Simulation summary

Compound	Space group	System	Method	Remark	Result	lab value
CaAl2HfO6 (calcium aluminum hafnium oxide)	Imm2	uniaxially strained by +2.4% along [100]	GLLB-SC	-	computed VBM–CBM gap 7.10 eV	-
KLaAsCl	R3m	-	PBE0@PBE	-	computed VBM–CBM gap 3.43 eV	-
PbSrTi2O6 (lead strontium titanium oxide)	Fm-3m	-	DFT-PBE	-	CBM effective mass 0.63 m₀	-
HfTaTi2O8	Pmmm	-	DFT-r2SCAN	-	volume per atom 11.4 Å³ per atom	-
GeSi2N4	I-42d	-	PBE0	-	computed smallest direct gap 5.449 eV	-
PbSnI6 (lead tin iodide)	-	2D sheet, biaxially strained in plane by +2.4%	SevenNet-0 (machine-learned potential)	-	strain energy per atom 2.759 meV atom⁻¹; mean in-plane stress (σ_xx + σ_yy)/2 (negative in compression) 0.246 N/m	-
CoF3 (cobalt trifluoride)	R-3c	-	DFT-PBE	doubtful	density of electronic states g(E) within roughly 0.2 eV on either side of the Fermi level 0.857 states/eV per atom	-
AuSb4 (gold antimonide)	C2/c	-	PET-OMAD-S (machine-learned potential)	-	incompressibility 58 GPa	-
K6Si2O7	P2_1/c	-	DFT-r2SCAN	-	volume per atom 17.0 Å³ per atom	volume 17.05 Å³/atom (diffraction)
BN (boron nitride)	Fmm2	-1.5% (010) biaxial strain	DFT (LDA)	-	computed smallest direct gap 4.518 eV	BN (hexagonal (h-BN), P63/mmc): smallest direct gap 6.4 eV (film, 300 K, photocurrent spectroscopy)
ZnSnO2 (zinc tin oxide)	P2_1/m	-	PBE+D3(BJ)	-	lowest Γ-point phonon frequency excluding acoustic modes (imaginary reported as negative) 66.03 cm⁻¹	-
Sr2HfZrO6 (strontium hafnium zirconium oxide)	Fm-3m	-	DFT-PBEsol	-	computed smallest direct gap 3.528 eV	-